Q: What does PET-OMat-S (machine-learned potential) give for Ga<sub>2</sub>B<sub>2</sub>N<sub>3</sub>As in Pmm2?
A: The atomic volume is 12.5 Å³/atom.

Q: What does PBE give for Mg<sub>15</sub>V<sub>11</sub>InPb<sub>2</sub> in Cm?
A: The atomic volume is 19.3 Å³/atom.

Q: What does PBEsol give for MnFe<sub>2</sub>Ni in C2/m (+1% biaxial strain in the (001) plane) (remark: doubtful)?
A: The atomic volume is 10.5 Å³/atom.

Q: What does PBEsol give for Cu<sub>5</sub>AuSn<sub>2</sub> in Amm2?
A: The atomic volume is 14.8 Å³/atom.

Task: estimate the r2SCAN+D3(BJ) result for W<sub>3</sub>MoSe<sub>2</sub>Te<sub>6</sub> in Pm.
Answer: atomic volume 24.5 Å³/atom

Q: What does r2SCAN give for Cs2Se3 in Cmc21?
A: The atomic volume is 39.2 Å³/atom.
In the lab, Cs2Se3 (Cmc21) shows a volume of 37.86 Å³/atom (diffraction).

Task: estimate the PBE result for SrCaAl<sub>2</sub>O<sub>6</sub> in P4/mmm (-1.5% uniaxial strain along [001]).
Answer: atomic volume 10.8 Å³/atom

Q: What does PET-MAD-S 1.6 (machine-learned potential) give for alpha-Cd<sub>3</sub>TeO<sub>6</sub> (+1.5% biaxial strain in the (010) plane)?
A: The atomic volume is 12.8 Å³/atom.

Q: What does PET-OMat-S (machine-learned potential) give for Ge<sub>3</sub>Sn<sub>3</sub>N<sub>8</sub> in Pm (+1% uniaxial strain along [001])?
A: The atomic volume is 14.9 Å³/atom.

Task: estimate the SevenNet-0 (machine-learned potential) result for Ca<sub>2</sub>ZrSnO<sub>6</sub> in P4/mmm.
Answer: atomic volume 14.0 Å³/atom

Task: estimate the PET-MAD-S 1.6+D3(BJ) (machine-learned potential) result for SrSnO<sub>3</sub> in Pm-3m (at 10 GPa).
Answer: atomic volume 12.6 Å³/atom
As measured, SrSnO3 (Pnma) at ambient pressure has a volume of 13.07 Å³/atom (diffraction).

Q: What does SevenNet-0 (machine-learned potential) give for Sn in Cmce?
A: The atomic volume is 28.3 Å³/atom.
In the lab, Sn (I41/amd) shows a volume of 27.05 Å³/atom (diffraction).

Task: estimate the PET-OMat-S (machine-learned potential) result for TaCrAlC in P63mc.
Answer: atomic volume 13.0 Å³/atom

Task: estimate the LDA result for PbCdSeTe in R3m.
Answer: atomic volume 27.1 Å³/atom

Task: estimate the r2SCAN result for Pd.
Answer: atomic volume 15.1 Å³/atom
When Pd (Fm-3m) is measured, the volume is 14.75 Å³/atom (diffraction).

Task: estimate the r2SCAN result for V<sub>5</sub>CN<sub>4</sub> in R-3m (-2% biaxial strain in the (11-20) plane).
Answer: atomic volume 8.5 Å³/atom

Task: estimate the MACE-MPA-0 (machine-learned potential) result for Cu<sub>2</sub>ScGaO<sub>4</sub> in P-3m1.
Answer: atomic volume 12.4 Å³/atom

Q: What does r2SCAN give for LaOH in Fddd (at 9 GPa)?
A: The atomic volume is 16.0 Å³/atom.

Q: What does PBE give for SrCo2O3 in Cmmm (+0.8% biaxial strain in the (010) plane)?
A: The atomic volume is 13.6 Å³/atom.

Q: What does PBEsol give for HfRuPtSi2 in I-4m2?
A: The atomic volume is 15.2 Å³/atom.

Task: estimate the PBE result for Pb<sub>2</sub>ZrTiO<sub>6</sub> in Amm2 (-2.25% biaxial strain in the (001) plane).
Answer: atomic volume 14.9 Å³/atom

Task: estimate the r2SCAN result for LiNbS<sub>3</sub> in R3c (-3% biaxial strain in the (0001) plane).
Answer: atomic volume 18.8 Å³/atom

Task: estimate the PBE result for Hf<sub>3</sub>CN<sub>2</sub> in C2/m.
Answer: atomic volume 12.0 Å³/atom

Q: What does rVV10 give for Sn<sub>3</sub>SiC<sub>2</sub> in P3m1 (-1.2% biaxial strain in the (0001) plane)?
A: The atomic volume is 19.3 Å³/atom.

Q: What does PBEsol give for ScGaO3 in P63/mmc (-2% uniaxial strain along [0001])?
A: The atomic volume is 10.9 Å³/atom.

Q: What does LDA give for AlCu in P-6m2 (+2% uniaxial strain along [1-100])?
A: The atomic volume is 12.9 Å³/atom.
As measured, unstrained AlCu (C2/m) has a volume of 14.03 Å³/atom (diffraction).

Q: What does SevenNet-0 (machine-learned potential) give for GeInSbSe<sub>4</sub> in I-4m2?
A: The atomic volume is 26.4 Å³/atom.

Task: estimate the LDA result for SnSiO4 in Pc (+1% biaxial strain in the (001) plane).
Answer: atomic volume 15.5 Å³/atom

Q: What does PET-MAD-S 1.6 (machine-learned potential) give for Ge<sub>2</sub>BiSbTe<sub>5</sub> in Cm?
A: The atomic volume is 32.7 Å³/atom.

Task: estimate the r2SCAN result for ZrVC<sub>2</sub> in P4/mmm.
Answer: atomic volume 11.1 Å³/atom

Q: What does PET-OMAD-S (machine-learned potential) give for W<sub>6</sub>PdZn in P4/mmm (-1.6% uniaxial strain along [110])?
A: The atomic volume is 15.1 Å³/atom.

Task: estimate the MACE-MPA-0 (machine-learned potential) result for Hf<sub>3</sub>TiO<sub>8</sub> in P2/m.
Answer: atomic volume 12.2 Å³/atom